| Formula | Symmetry | Case | Method | Computed minimum direct band gap [eV] | lab value |
|---|---|---|---|---|---|
| As2Te3 | - | ultrathin sheet, uniaxial strain of +1.5% parallel to the shortest primitive vector, no Poisson relaxation | hybrid DFT (HSE06) | 1.199 | - |
| GeSi2O6 | C2 | -1.6% uniaxial strain along [001] | GLLB-SC | 8.014 | - |
| CdCl2 | R-3m | +0.75% biaxial strain in the (0001) plane | rev-vdW-DF2 | 3.362 | unstrained CdCl2 (R-3m): band gap = 6.4 eV (single crystal, near-normal-incidence reflectance) |
| ordered Hf0.25Ti0.75O2 | C2/m | +1.5% [010] uniaxial strain | DFT-PBEsol | 1.900 | - |
| ordered Hf0.5Ti0.5S2 | - | ultrathin sheet, cell parameters taken from HfTiSe4 | DFT (r2SCAN) | 1.012 | - |
| Hg2SnSe4 | I-4 | - | DFT-PBE | 0.263 | - |
| O2Ti | Pca21 | cell parameters taken from HfO2 | DFT-PBEsol | 2.060 | unstrained O2Ti (anatase, I41/amd): smallest direct gap = 3.5 eV |
| ordered W0.5Mo0.5Te2 | Cm | -1% biaxial strain parallel to (100) | DFT (LDA) | 0.937 | - |
| ordered Ge0.75Si0.25 | P-4m2 | -2% biaxial strain parallel to (100) | DFT (r2SCAN) | 0.516 | - |
| CuIn2LiTe4 | I-4 | +3% biaxial strain parallel to (001) | DFT-PBE | 0.551 | - |
| SSb2Te2 | R3m | - | HSE06@PBE | 0.645 | - |
| HfO8Si2Zr | P1 | - | DFT-PBE | 4.797 | - |
| O4Se2Sn3 | C2 | - | HSE06@PBE | 1.797 | - |
| AlGaInP3 | P3m1 | +2% biaxial strain parallel to (0001) | HSE06@PBE | 1.747 | - |
| BaLaBiCl8 | C2 | +2% uniaxial strain along [010], other dimensions held | HSE06@PBE | 4.391 | - |
| BaAl2HfO6 | P4/mmm | - | DFT (LDA) | 2.382 | - |